DFT results

Formula & Symmetry & Case & observed & Theory & Remark & Result \\
\hline
monoclinic Hf$_5$N$_2$ & C2/c & - & - & r2SCAN & - & net magnetic moment μ 0.00 μ_B/atom \\
tetragonal Pr$_2$CdSi$_2$ (301) surface & P4/mbm & - & - & r2SCAN & - & workfunction 3.33 eV \\
monoclinic Al$_2$Te$_4$O$_{11}$ & P2$_1$/c & - & - & r²SCANh & - & calculated direct gap E$_g$^dir 4.04 eV; calculated E$_g$ (with SOC) 3.92 eV; mass density 5.07 g/cm^3; ΔE vs. competing phases 1 meV per atom \\
monoclinic Cu$_2$HgSiSe$_3$S & Cm & - & - & r2SCAN & - & mass density 5.99 g/cm^3; ΔE vs. competing phases 11 meV per atom; atomisation energy per atom 3.32 eV per atom \\
D022 NbNi$_3$ & - & - & - & r2SCAN & - & G 96 GPa; elastic modulus 254 GPa \\
rutile SnO2 & P42/mnm & - & - & G0W0@r²SCAN, before the exciton & - & calculated G0W0 band gap without excitonic effects 3.42 eV \\
rhombohedral Zn$_8$Ga$_{15}$RuO$_{32}$ & R$\bar{3}$m & - & - & r²SCANh & - & cell volume per atom 10.3 Å³/atom \\
monoclinic Ba$_{15}$LaCu$_8$O$_{24}$ & C2 & - & - & r²SCAN+U & - & ΔE$_f$ -2.29 eV per atom \\
cubic La$_3$Sn & Pm$\bar{3}$m & - & - & r²SCAN+rVV10 & - & ΔE$_f$ -0.58 eV per atom \\
monoclinic Cu$_2$CdSnTe$_2$S$_2$ (111) surface & C2 & - & - & r²SCAN+rVV10 & may be polar & surface energy σ 0.52 J/m^2 \\
ScB3O6 & Ibam & - & - & r2SCAN & - & calculated band-gap energy 4.27 eV \\
PbZr7O8Se8 & R3 & no spin & - & r²SCANh & - & mass density 6.49 g/cm^3 \\
α-lithium nitride & - & - & volume = 11.36 Å³/atom (diffraction) & r2SCAN & - & cell volume per atom 10.9 Å³/atom \\
orthorhombic Ca$_3$Bi$_4$ & Cmcm & - & - & r²SCAN+rVV10 & - & bulk modulus B 40 GPa \\
monoclinic BiSc$_3$S$_6$ & P2$_1$/m & Si substituting for Bi (Si$_{\mathrm{Bi}}$) & - & the study of a defect in HSE06 (with r²SCAN's lattice and size correction) & - & donor level below the CBM (HSE06) 1.38 eV; HSE06 defect acceptor level above the VBM 1.03 eV; deepest defect transition level measured from the nearer of the VBM and CBM (HSE06) 1.03 eV \\
monoclinic Mg$_2$CdSe$_3$ & Cc & - & - & r²SCAN+rVV10 & - & calculated band-gap energy 2.44 eV \\